First-principles data

ScVO3 in Pnma; HSE06 hybrid DFT; ΔEf: -3.21 eV atom⁻¹
chalcopyrite cadmium germanium phosphide; r2SCAN+rVV10; ΔEf: -0.16 eV atom⁻¹; vs lab value: formation enthalpy = -97.2 kJ/mol
CS2O3F2 in P3121; r2SCAN+rVV10; ΔEf: -0.96 eV atom⁻¹
orthorhombic platinum monogermanide; r2SCAN meta-GGA; ΔEf: -0.47 eV atom⁻¹; vs lab value: formation enthalpy = -91 kJ/mol (by direct synthesis calorimetry)
Ni3Ti-type TiPd3; r2SCAN meta-GGA; ΔEf: -0.66 eV atom⁻¹; vs lab value: formation enthalpy = -260 kJ/mol, or -0.674 eV per atom
GaSe2 in P21/c; r2SCAN+rVV10; ΔEf: -0.46 eV atom⁻¹
Bi2Ge3Se6 in R-3m; optB86b-vdW; ΔEf: -0.30 eV atom⁻¹
Ra6Ca7H26 in C2/m; r2SCAN meta-GGA; ΔEf: -0.54 eV atom⁻¹